Calculated properties

Experimentally, Al2Mn3Si3O12 (Ia-3d) has a C44 of 95.2 GPa (spessartite, garnet, single crystal, 298 K, 95 mol% spessartite). rev-vdW-DF2 predicts that spessartine garnet Al2Mn3Si3O12 has a single-crystal elastic constant C33 of 284 GPa, a single-crystal elastic constant C44 of 81.2 GPa and a single-crystal elastic constant C66 of 81.2 GPa.
SCAN predicts that antifluorite Be2C has a single-crystal elastic constant C33 of 612 GPa, a single-crystal elastic constant C44 of 217 GPa and a single-crystal elastic constant C66 of 217 GPa.
Experiment gives NaBr (Fm-3m) a C44 of 10.7 GPa (4.2 K). MS2 gives rock-salt NaBr a single-crystal elastic constant C33 of 48.1 GPa, a single-crystal elastic constant C44 of 11.2 GPa and a single-crystal elastic constant C66 of 11.2 GPa.
When CsI (Pm-3m) is measured, the C44 is 6.44 GPa (CsCl type, single crystal, 286 K). RPBE gives CsCl-type CsI in Pm-3m a single-crystal elastic constant C33 of 17.0 GPa, a single-crystal elastic constant C44 of 1.3 GPa and a single-crystal elastic constant C66 of 1.3 GPa.
When Ca (Fm-3m) is measured, the C44 is 16 GPa. HSE06+D3 gives fcc Ca in Fm-3m a single-crystal elastic constant C33 of 24.3 GPa, a single-crystal elastic constant C44 of 18.1 GPa and a single-crystal elastic constant C66 of 18.1 GPa.
DFT (LDA) predicts that chalcopyrite InCuSe2 has a single-crystal elastic constant C33 of 89.4 GPa, a single-crystal elastic constant C44 of 34.8 GPa and a single-crystal elastic constant C66 of 34.5 GPa.
In the lab, GaP (F-43m) shows a C44 of 70.47 GPa (single crystal, 300 K). BLYP predicts that cubic GaP has a single-crystal elastic constant C33 of 113 GPa, a single-crystal elastic constant C44 of 60.8 GPa and a single-crystal elastic constant C66 of 60.8 GPa.
Experiment gives Be (P63/mmc) a C33 of 349 GPa (hcp, 298 K), a C44 of 162.5 GPa (hcp, single crystal) and a C66 of 132.8 GPa (hcp, 300 K). r²SCAN+D3 predicts that Be in P63/mmc has a single-crystal elastic constant C33 of 422 GPa, a single-crystal elastic constant C44 of 182 GPa and a single-crystal elastic constant C66 of 159 GPa.
r²SCAN+D4 predicts that orthorhombic ZrCaO3 in Pnma has a single-crystal elastic constant C33 of 271 GPa, a single-crystal elastic constant C44 of 85.2 GPa and a single-crystal elastic constant C66 of 97.3 GPa.
In the lab, Al2FeO4 (Fd-3m) shows a C44 of 133.5 GPa (single crystal, MHz ultrasonics). B3LYP predicts that Al2FeO4 spinel has a single-crystal elastic constant C33 of 267 GPa, a single-crystal elastic constant C44 of 126 GPa and a single-crystal elastic constant C66 of 126 GPa.
HSE06+D3 predicts that orthorhombic ZnSb in Pbca has a single-crystal elastic constant C33 of 110 GPa, a single-crystal elastic constant C44 of 22.1 GPa and a single-crystal elastic constant C66 of 41.0 GPa.
Measurements on Li2B4O7 (I41cd) find a C33 of 54.8 GPa, a C44 of 57.8 GPa (single crystal, 298 K) and a C66 of 46.4 GPa (tetragonal). rev-vdW-DF2 predicts that Li2B4O7 in I41cd has a single-crystal elastic constant C33 of 43.4 GPa, a single-crystal elastic constant C44 of 53.9 GPa and a single-crystal elastic constant C66 of 54.2 GPa.
Experimentally, EuS (Fm-3m) has a C44 of 27 GPa (ultrasonic velocity). rVV10 predicts that rock-salt EuS has a single-crystal elastic constant C33 of 150 GPa, a single-crystal elastic constant C44 of 28.3 GPa and a single-crystal elastic constant C66 of 28.3 GPa.
As measured, Cu (Fm-3m) has a C44 of 75.7 GPa (fcc) and a C66 of 75.2 GPa (single crystal). revPBE+D3 gives Cu in Fm-3m a single-crystal elastic constant C33 of 227 GPa, a single-crystal elastic constant C44 of 114 GPa and a single-crystal elastic constant C66 of 114 GPa.
Experiment gives FeO (Fm-3m) a C44 of 45.9 GPa (cubic, single crystal, zero-pressure intercept of linear fit below 4.7 GPa, GHz ultrasonic interferometry). r²SCAN+U gives FeO in Fm-3m a single-crystal elastic constant C33 of 275 GPa, a single-crystal elastic constant C44 of 81.9 GPa and a single-crystal elastic constant C66 of 46.8 GPa.
As measured, CdS (P63mc) has a C33 of 91.83 GPa (wurtzite, single crystal, 300 K, adiabatic), a C44 of 14.58 GPa (B4 (α-ZnS type), 300 K) and a C66 of 16.3 GPa (wurtzite, single crystal). BEEF-vdW predicts that wurtzite CdS in P63mc has a single-crystal elastic constant C33 of 82.0 GPa, a single-crystal elastic constant C44 of 14.0 GPa and a single-crystal elastic constant C66 of 15.6 GPa.
BLYP gives huanzalaite (WMgO4) a single-crystal elastic constant C33 of 260 GPa, a single-crystal elastic constant C44 of 58.5 GPa and a single-crystal elastic constant C66 of 25.1 GPa.
HSE06+D3 gives L12 Al3Sc a single-crystal elastic constant C33 of 220 GPa, a single-crystal elastic constant C44 of 93.6 GPa and a single-crystal elastic constant C66 of 93.6 GPa.
B3LYP predicts that CoP3 in Im-3 has a single-crystal elastic constant C33 of 310 GPa, a single-crystal elastic constant C44 of 120 GPa and a single-crystal elastic constant C66 of 120 GPa.
rev-vdW-DF2 gives hashemite (CrBaO4) a single-crystal elastic constant C33 of 105 GPa, a single-crystal elastic constant C44 of 1.3 GPa and a single-crystal elastic constant C66 of 17.4 GPa.
Measurements on MgSiO3 (R-3) find a C33 of 368 GPa (single crystal, Brillouin spectroscopy at room conditions), a C44 of 106 GPa (ilmenite, single crystal) and a C66 of 152 GPa (ilmenite, single crystal). r²SCAN+rVV10 gives akimotoite (MgSiO3) in R-3 a single-crystal elastic constant C33 of 382 GPa, a single-crystal elastic constant C44 of 112 GPa and a single-crystal elastic constant C66 of 158 GPa.
OFR2 predicts that rock-salt SrSe in Fm-3m has a single-crystal elastic constant C33 of 110 GPa, a single-crystal elastic constant C44 of 22.7 GPa and a single-crystal elastic constant C66 of 22.7 GPa.
In experiments on Pd (Fm-3m), the C44 is 71.73 GPa (single crystal, 300 K). vdW-DF-cx gives Pd in Fm-3m a single-crystal elastic constant C33 of 235 GPa, a single-crystal elastic constant C44 of 76.5 GPa and a single-crystal elastic constant C66 of 76.5 GPa.
r²SCAN+D4 predicts that Cr3C2 in Pnma has a single-crystal elastic constant C33 of 425 GPa, a single-crystal elastic constant C44 of 212 GPa and a single-crystal elastic constant C66 of 226 GPa.
r²SCAN+D3 predicts that BeAlSiO5H in P2_1/c has a single-crystal elastic constant C33 of 331 GPa, a single-crystal elastic constant C44 of 110 GPa and a single-crystal elastic constant C66 of 83.2 GPa.
r²SCAN+rVV10 predicts that Al2BeO4 in Pnma has a single-crystal elastic constant C33 of 537 GPa, a single-crystal elastic constant C44 of 151 GPa and a single-crystal elastic constant C66 of 151 GPa.
rev-vdW-DF2 predicts that BaTiSi3O9 in P-6c2 has a single-crystal elastic constant C33 of 210 GPa, a single-crystal elastic constant C44 of 54.7 GPa and a single-crystal elastic constant C66 of 59.3 GPa.
HSEsol gives Fe4O5 in Cmcm a single-crystal elastic constant C33 of 306 GPa, a single-crystal elastic constant C44 of 86.2 GPa and a single-crystal elastic constant C66 of 98.5 GPa.
RPBE gives scheelite-type PbWO4 in I41/a a single-crystal elastic constant C33 of 70.2 GPa, a single-crystal elastic constant C44 of 15.3 GPa and a single-crystal elastic constant C66 of 24.5 GPa.
Measurements on CrCuO2 (R-3m) find a C33 of 470 GPa (experimental value quoted from Aktas et al.). HSE06+D3 gives delafossite CrCuO2 a single-crystal elastic constant C33 of 516 GPa, a single-crystal elastic constant C44 of 25.5 GPa and a single-crystal elastic constant C66 of 87.2 GPa.
revPBE gives anti-NiAs-type CrH a single-crystal elastic constant C33 of 454 GPa, a single-crystal elastic constant C44 of 184 GPa and a single-crystal elastic constant C66 of 129 GPa.
SCAN gives NaCl-type CsH a single-crystal elastic constant C33 of 26.0 GPa, a single-crystal elastic constant C44 of 4.5 GPa and a single-crystal elastic constant C66 of 4.5 GPa.